Task: estimate the MS0 result for the (10-10) surface of LaScNi2Sn2 (P-3m1) (15.3 Å film).
Answer: calculated band gap 0.00 eV

Q: What does HSE give for HgZn3STe3(11-20) (P3m1, no. 156) (4.2 Å thick layer)?
A: The calculated band gap is 3.17 eV.

Q: What does vdW-DF give for Y8IrZn2 (C2/m)?
A: The calculated band gap is 0.00 eV.

Task: estimate the HISS+SOC result for La4RuIr(100) (Cmmm, no. 65) (14.1 Å thick layer).
Answer: calculated band gap 0.00 eV

Task: estimate the BLYP result for Ti2WCo (Cmmm).
Answer: calculated band gap 0.00 eV

Q: What does r²SCAN give for Al3BAs4 (Cm, no. 8)?
A: The calculated band gap is 1.07 eV.

Task: estimate the N12-SX result for Cs2TeCl4Br2(100) (I4/mmm, no. 139) (11.3 Å thick layer).
Answer: calculated band gap 3.26 eV

Task: estimate the HSE result for a nanosheet of Ag2TcI6 (R-3, no. 148) (thickness of 2 layers).
Answer: calculated band gap 0.00 eV

Task: estimate the PBEsol+D3 result for 2H-SnS2 (P-3m1, no. 164).
Answer: calculated band gap 0.83 eV
When SnS2 (P-3m1) is measured, the band gap is 2.22 eV (single crystal, n-type, grown by chlorine vapor transport).

Task: estimate the AM05 result for VFeP (Pnma, no. 62).
Answer: calculated band gap 0.00 eV

Q: What does PBEsol+DMFT give for V4C2PS (P-6m2)?
A: The calculated band gap is 0.00 eV.

Q: What does LDA give for Pb4SnGeBr12 (C2/m)?
A: The calculated band gap is 1.85 eV.

Task: estimate the rMS-RPBEl result for CoCrAs2(100) (Pmn21, no. 31) (5.2 Å thick layer).
Answer: calculated band gap 0.00 eV

Task: estimate the GGA-PBEsol result for Ca2Au2Mg3ZnGa2 (C2).
Answer: calculated band gap 0.00 eV

Task: estimate the HSE result for the (110) surface of ZrPd2Ag (P4/mmm) (9.7 Å film).
Answer: calculated band gap 0.00 eV

Task: estimate the HSE result for Nb6WPd (I4/mmm, no. 139).
Answer: calculated band gap 0.00 eV

Task: estimate the rev-vdW-DF2 result for a nanosheet of ordered Hf0.5Ti0.5Se2 (C2/m, no. 12) (thickness of 2 layers).
Answer: calculated band gap 0.00 eV

Task: estimate the HSE result for ScInCrF6 (C2, no. 5).
Answer: calculated band gap 4.04 eV

Q: What does GGA-PBEsol give for Ta5Pd(010) (Cmmm, no. 65) (13.5 Å thick layer)?
A: The calculated band gap is 0.00 eV.

Q: What does HSE12 give for the (10-10) surface of YGa3Al2 (P-3m1) (15.7 Å film)?
A: The calculated band gap is 0.00 eV.

Q: What does r²SCAN+D3(BJ) give for Cu2HgSiSe2Te2(110) (Fmm2, no. 42) (11.8 Å thick layer)?
A: The calculated band gap is 0.00 eV.

Task: estimate the r²SCAN result for the (101) surface of ThCr2Si2-type BaRu2As2 (I4/mmm) (11.8 Å film).
Answer: calculated band gap 0.00 eV
Experiment gives bulk BaRu2As2 (I4/mmm) a band gap of 0 eV (metallic, no gap).

Q: What does HISS give for Ti8In (I4/mmm, no. 139)?
A: The calculated band gap is 0.00 eV.

Q: What does HSE give for Cu2CdSiS4(100) (I-42m, no. 121) (5.4 Å thick layer)?
A: The calculated band gap is 1.97 eV.
In experiments on bulk Cu2CdSiS4 (wurtz-stannite, Pmn21), the band gap is 2.45 eV (300 K, indirect).